Calculated properties

DFT (r2SCAN) predicts that Ge₄S₂SeTe in No. 6 has a calculated band-gap energy of 0.74 eV.
GW (G0W0 from PBE) predicts that otavite (CCdO₃) in No. 167 has a calculated band-gap energy of 4.56 eV.
DFT-PBEsol predicts that AlN₄Sc₃ in No. 166 (-1.6% uniaxial strain along [0001]) has a calculated band-gap energy of 0.00 eV.
rev-vdW-DF2 predicts that 1T-HfSe₂ has a calculated band-gap energy of 0.35 eV. Experiment gives it a band gap of 1.1 eV.
DFT-PBE predicts that Ba₂O₆SnZr in No. 123 (+1.2% biaxial strain in the (001) plane) has a calculated band-gap energy of 1.96 eV. Measurements on unstrained BaZr0.5Sn0.5O3 (alloy, Pm-3m) find a band gap of 4.2 eV (UV-vis diffuse reflectance at room temperature).
DFT-PBEsol predicts that GeIScSe₂ in No. 119 has a calculated band-gap energy of 0.86 eV.
DFT-PBE gives AlGaN₂ in No. 156 (-1% biaxial strain in the (0001) plane) a calculated band-gap energy of 2.81 eV.
DFT-PBE predicts that MoTi in No. 65 (+2% uniaxial strain along [001]) has a calculated band-gap energy of 0.00 eV.
HSE03 predicts that CO₂ in No. 152 has a calculated band-gap energy of 8.10 eV.
DFT-PBE gives BrClCsIn in No. 99 a calculated band-gap energy of 2.61 eV.
PBE0@PBE gives In₂N₃Y in No. 15 (-3% biaxial strain in the (001) plane) a calculated band-gap energy of 2.68 eV.
HSE06@PBE gives BaO₆PbZr₂ in No. 123 (+1% biaxial strain in the (001) plane) a calculated band-gap energy of 4.60 eV.
GW (G0W0 from PBE) gives MgO in No. 136 a calculated band-gap energy of 5.69 eV. In experiments on MgO (Fm-3m), the band gap is 7.8 eV.
HSE03 gives YIn2AlN4 in I4/mmm a calculated band-gap energy of 0.85 eV.
HSE06@PBE predicts that CaO₃Sn in No. 148 (at 12 GPa) has a calculated band-gap energy of 5.17 eV. As measured, CaO3Sn (R-3) at ambient pressure has a band gap of 4.4 eV (powder, optical absorption).
DFT-PBEsol predicts that TiMoRu3Ir3 in P4mm (on the lattice of TiMoRu3Ni3) has a calculated band-gap energy of 0.00 eV.
WC gives C₃HfMoTa in No. 12 a calculated band-gap energy of 0.00 eV.
DFT (LDA) predicts that MoO₉Se₂ in No. 65 (at 9 GPa) has a calculated band-gap energy of 0.00 eV.
MS2 predicts that O₆Pb₂SnTi in No. 123 has a calculated band-gap energy of 2.32 eV.
hybrid DFT (HSE06) gives 1T-HfS₂ in No. 164 a calculated band-gap energy of 1.64 eV. As measured, HfS2 (P-3m1) has a band gap of 1.9 eV.
GW (G0W0 from PBE) predicts that Cu₂GaInO₄ in No. 164 (at 12 GPa) has a calculated band-gap energy of 1.83 eV.
hybrid DFT (HSE06) gives Ge₃HfO₈ in No. 47 a calculated band-gap energy of 2.78 eV.
DFT-PBEsol predicts that C₃O₈Si in No. 5 has a calculated band-gap energy of 6.63 eV.
DFT-PBE predicts that Sc2FeAl3 in R-3m (on the lattice of Lu2FeAl3) has a calculated band-gap energy of 0.00 eV.
revPBE gives Ti4CN3 in Pm-3m (at 7.5 GPa) a calculated band-gap energy of 0.00 eV.
DFT-PBEsol predicts that α-Ti (at 2 GPa) has a calculated band-gap energy of 0.00 eV. Experimentally, Ti (P63/mmc) at ambient pressure has a band gap of 0 eV (a metal, no gap).
AM05 predicts that CdAl in R-3m (on the lattice of MgAl) has a calculated band-gap energy of 0.00 eV.
DFT (LDA) predicts that GeSi in No. 40 has a calculated band-gap energy of 0.42 eV. Experiment gives Si0.5Ge0.5 (alloy, amorphous) an optical gap of 1.45 eV (film, hydrogenated a-Si,Ge:H, about 50 at.% Ge, glow discharge, Tauc plot).
rev-vdW-DF2 gives HfSe₂Te₂Zr in No. 10 (on the lattice of HfPtSe2Te2) a calculated band-gap energy of 0.00 eV.
DFT (LDA) gives Cd₆Se₅Te in No. 8 (-0.8% biaxial strain in the (100) plane) a calculated band-gap energy of 0.24 eV.
hybrid DFT (HSE06) predicts that SnSiO4 in P-3m1 (on the lattice of GeSiO4) has a calculated band-gap energy of 4.85 eV.
GW (G0W0 from PBE) predicts that cubic CdCl₃Cs in No. 221 has a calculated band-gap energy of 3.74 eV. Experimentally, CdCl3Cs (P63/mmc) has an optical gap of 4.75 eV (optical absorption).